Computed values

Q: What does r2SCAN meta-GGA give for SiO2 in #74 (under biaxial strain of +1.6% in the (100) plane, other dimensions fixed) (remark: without LO-TO splitting)?
A: The highest zone-center phonon is 1206 cm-1.
As measured, unstrained SiO2 (P42/mnm) has a highest zone-centre phonon of 966.2 cm⁻¹ (Raman).

Task: estimate the PET-OMat-S (machine-learned potential) result for VAgP2 in #166 (remark: without LO-TO splitting).
Answer: highest zone-center phonon 376 cm-1

Task: estimate the DFT (PBEsol) result for ordered SnS0.5Se0.5 in #123 (remark: without LO-TO splitting).
Answer: highest zone-center phonon 98 cm-1

Q: What does AM05 give for LaHgAl3 in I4mm (remark: without LO-TO splitting)?
A: The highest zone-center phonon is 360 cm-1.

Q: What does SevenNet-0 (machine-learned potential) give for FeCo2Mn in P4mm (remark: without LO-TO splitting)?
A: The highest zone-center phonon is 341 cm-1.

Q: What does DFT-LDA give for SnHfO4 in #65 (remark: without LO-TO splitting)?
A: The highest zone-center phonon is 775 cm-1.

Q: What does PET-OMat-S (machine-learned potential) give for AlCu3 in #123 (uniaxially strained by -4.5% along [001]) (remark: without LO-TO splitting)?
A: The highest zone-center phonon is 295 cm-1.

Task: estimate the DFT (PBE) result for 2H-Au (remark: without LO-TO splitting).
Answer: highest zone-center phonon 135 cm-1